Simulation summary

formula	symmetry	case	lab value	functional	V/N [Å³ per atom]
6H-ZnS	P6$_{3}$mc	under biaxial strain of -1% in the (10-10) plane	unstrained ZnS (16-layer polytype, P63mc): volume 19.78 Å³/atom (diffraction)	Stillinger-Weber (force field)	20